First-principles data

compound; symmetry; system; functional; result; experiment
α-lead(II) oxide; P4/nmm; -; G0W0 from r2SCAN (with r2SCAN's spin-orbit coupling added); "theoretical G0W0+SOC direct band gap 3.34 eV; theoretical minimum direct gap minus fundamental gap from G0W0 with spin-orbit coupling 1.14 eV"; -
Ba3Bi2Se6; C2/m; neutral Se vacancy; r2SCAN+rVV10; change in net magnetic moment per vacancy 0.00 μ_B; -
Cu2ZrSn; P63/mmc; -; PBEsol; formation energy from the elements -0.33 eV/atom; -
Sc4Sn2C; I4/mmm; -; r2SCAN; bulk modulus 84 GPa; -
BaTm2Te4; Pnma; -; r2SCAN; formation energy from the elements -1.81 eV/atom; -
PbCeV2O8; I-4; -; r2SCAN+U; bulk modulus 128 GPa; -
Ca2Rh2Sb; C2/c; -; r2SCAN, from the Fermi surface; mean plasma energy ħω_p 2.50 eV; -
Gd2HgO4; P-3m1; -; HSE06; "theoretical E_g (direct) 3.84 eV; theoretical band gap including spin-orbit coupling 3.62 eV"; -
Ba4Nb2WO12; R-3m; -; HSE06; theoretical E_g (direct) 4.09 eV; -
Ca7NbSi2N9; P-1; (-123)-oriented surface; r2SCAN; valence band maximum below the vacuum level 3.42 eV; -
Ti2MnFe3; P63/mmc; -; r2SCAN; magnetic moment 1.16 μ_B/atom; -
AgGeSiP3; Cc; -; r2SCAN; "density ρ 4.15 g/cm^3; formation energy ΔE_cp relative to the most competing phases 24 meV atom⁻¹; cohesive energy per atom 3.68 eV/atom"; -
BeSnP2; I-42d; interstitial F; r2SCAN, against HSE06's band edges; "donor energy level below the bottom of the conduction band 0.94 eV; acceptor level position above E_v 0.70 eV; deepest defect energy level (above the VBM or below the CBM, whichever is closer) 0.70 eV"; -
MgZnO2; Pna21; -; NEVPT2; "ligand-field excitation energy to the ⁴T_1(F) state of cobalt(II) 0.882 eV; E(⁴T_1(P)) of Co²⁺ 2.45 eV"; -
ScAu4; I4/m; -; r2SCAN; formation energy from the elements -0.58 eV/atom; formation enthalpy -286.5 kJ/mol, or -0.5939 eV/atom (high-temperature direct synthesis calorimetry)
Zn2Ge3O8; P4332; -; evGW0; theoretical band gap 5.58 eV; -
Co2CuGe2; Pmma; (211) surface; r2SCAN; E_vac − E_F 4.72 eV; -
ScW2; Fd-3m; -; r2SCAN; bulk modulus 190 GPa; -
ZrPdAs; Pmmn; (031) surface; r2SCAN; surface formation energy 1.39 J/m²; -
olivine-type Mg2GeS4; -; P incorporated on the S sublattice (P_{S}); the study of a defect (r2SCAN, against HSE06's band edges); "defect formation energy E_f (E_F at midgap, most favorable chemical potentials) 1.85 eV; defect formation energy at mid-gap on the lowest-energy site under the most favorable growth conditions 1.85 eV"; -
Cr(BF4)F; C2/c; -; r2SCAN+U; "elastic shear modulus 7 GPa; modulus of elasticity in tension 17 GPa"; -
HfVGe; I4/mmm; (110) surface; r2SCAN; E_vac − E_F 4.08 eV; -
Y2Ti3O9; Pnma; neutral O monovacancy (V_{O}); r2SCAN; change in net magnetic moment per vacancy 0.00 μ_B; -
NbV3O8; P2/m; -; HSE06; theoretical band gap 1.90 eV; -
TaV2 Laves phase; Fd-3m; (331)-oriented surface; LDA; surface formation energy 3.23 J/m²; -
SrWN3; C2/m; -; HSE06; theoretical band gap 2.18 eV; -
NaCaVO4; Cmcm; -; r2SCAN; V/N 13.8 Å³/atom; volume 13.80 Å³/atom (diffraction)
Zn2GeSiP4; I-4; Tl incorporated on the Zn sublattice (Tl_{Zn}); the study of a defect (r2SCAN, against HSE06's band edges); "defect formation energy E_f (E_F at midgap, most favorable chemical potentials) 0.78 eV; defect formation energy at mid-gap on the lowest-energy site under the most favorable growth conditions 0.78 eV"; -
Zr3InC; Pm-3m; (310)-oriented surface; r2SCAN; surface formation energy 2.02 J/m²; -
PrMoO4; C2/c; -; r2SCAN; V/N 13.5 Å³/atom; -
ZrNiAu; Pnma; -; r2SCAN; V/N 16.5 Å³/atom; -
Ta2Ge; Pnma; -; r2SCAN, Reuss's bound at 300 K; r2SCAN Reuss-averaged bulk modulus at 300 K 203.4 GPa; -